DFT results

| Formula | Space group | System | measured | Theory | Remark | Result |
|---|---|---|---|---|---|---|
| AlAsGa2InSb3 | Cm | - | - | PET-OMAD-S (machine-learned potential) | - | heat of formation -0.12 eV per atom |
| (10-10) N3Sc2V surface | P-3m1 | 8.0 Å film | - | DFT (PBE) | - | density of states within about 0.2 eV of the Fermi energy 0.460 states/eV per atom |
| galena (PbS) | Fm-3m | - | band gap 0.41 eV (cubic, 298 K) | DFT (r2SCAN) | - | computed largest energy gap near the Fermi level 0.750 eV; computed HOMO-LUMO gap 0.750 eV |
| AuCl4K | I4/mcm | - | - | PW91 | doubtful | hole effective mass (harmonic mean over directions) 2.970 m₀ |
| Ge15Sn | P3m1 | neutral vacancy on the Ge sublattice (site 6 of 15), 48-atom cell | - | DFT (PBEsol) | doubtful | cell spin magnetic moment 0.414 μ_B; largest local magnetic moment (spin contribution) 0.040 μ_B |
| Sn4SSe7 | Pm | neutral S-on-Se antisite (site 2 of 7), 24-atom cell | - | PBE+D3(BJ) | - | computed largest energy gap near the Fermi level 0.529 eV; computed HOMO-LUMO gap 0.529 eV |
| GeN2OSi | Cm | neutral vacancy on the N sublattice (next to 1 Ge and 2 Si), 30-atom cell | - | DFT (PBE) | - | cell spin magnetic moment 1 μ_B; largest local magnetic moment (spin contribution) 0.165 μ_B |
| PbZn | P4/mmm | - | - | DFT (PBEsol) | doubtful: the k-mesh, or the interpolation on it, may be too coarse | density of states within about 0.4 eV of the Fermi energy 0.436 states/eV per atom |
| (110) thortveitite-type O7Si2Y2 surface | - | 10.7 Å film | - | DFT (PBEsol) | - | mean nearest-neighbour (NN) spacing 1.744 angstrom; film thickness (nucleus to nucleus) 9.642 angstrom; shortest nearest-neighbor distance 1.628 angstrom |
| HfZrGe2S2 | P4mm | - | - | DFT (PBE) | - | a-axis lattice constant 3.644 angstrom; unit-cell parameter c 8.023 angstrom |
| NbO4Y | P2/c | - | NbO4Y (monoclinic fergusonite, C2/c): band gap 4.56 eV (powder, 300 K, diffuse reflectance) | DFT (PBEsol) | - | computed minimum vertical band gap 3.741 eV |
| 4H-S2Sn | - | ultrathin sheet, 1 layer | S2Sn (P-3m1): electron affinity 4.16 eV (single crystal, 300 K, slight surface contamination, possible band bending, XPS and IPES) | optB86b-vdW | - | electron affinity 5.36 eV |
| GaLaMg | P-62m | - | - | PET-OMat-S (machine-learned potential) | - | bulk elastic modulus 48 GPa |
| AuCuSn2 | - | (10-10) film, about 7 Å thick, with Bi for the outermost Sn | - | revPBE | - | work function 4.26 eV |
| AsBrCuZn | R3m | ultrathin sheet, 4 layers | - | DFT (r2SCAN) | doubtful | work function 5.21 eV |
| SeTeZr | P3m1 | ultrathin sheet, 2 layers | - | PBE+D3(BJ) | doubtful | work function 4.88 eV |
| BaO6SbSrV | Pm | - | - | DFT (PBEsol) | - | density of states within about 0.4 eV of the Fermi energy 0.154 states/eV per atom; electron spin polarization in an energy window around E_F 52.53 %; largest local magnetic moment (spin contribution) 0.402 μ_B |
| BC2P | - | thin film exposing the (110) face, about 11 Å thick ({112} on the underlying tetragonal axes), with Ga for the outermost B | - | DFT (LDA) | - | IP 5.04 eV |
| Ge2Si | Pm | neutral vacancy on the Si sublattice (site 4 of 4), 24-atom cell, Si-rich | - | MS2 | doubtful: it includes the strain energy of another functional's geometry | energy of formation 2.97 eV |
| Al2As3Ga2Sb | Pmm2 | Te-for-Sb substitution, 1 in 4 | - | PET-OMat-S (machine-learned potential) | - | ΔE_sub -0.29 eV |
| (001) FeO3Si surface | C2/c | 5.0 Å film | - | PBE0 | - | largest local magnetic moment (spin contribution) 3.446 μ_B |
| Ge2NbO8Y | I-4 | In-for-Ge substitution (site 1 of 2), 1 in 4 | - | PET-OMat-S (machine-learned potential) | - | ΔE_sub 1.37 eV |
| NbSi2 | - | thin film exposing the (0001) face, about 9 Å thick, with Mo for the outermost Nb | - | DFT (PBEsol) | - | work function 4.48 eV |
| (101) rutile GeO2 surface | - | 4.8 Å film | - | DFT (r2SCAN) | - | electron affinity 4.36 eV |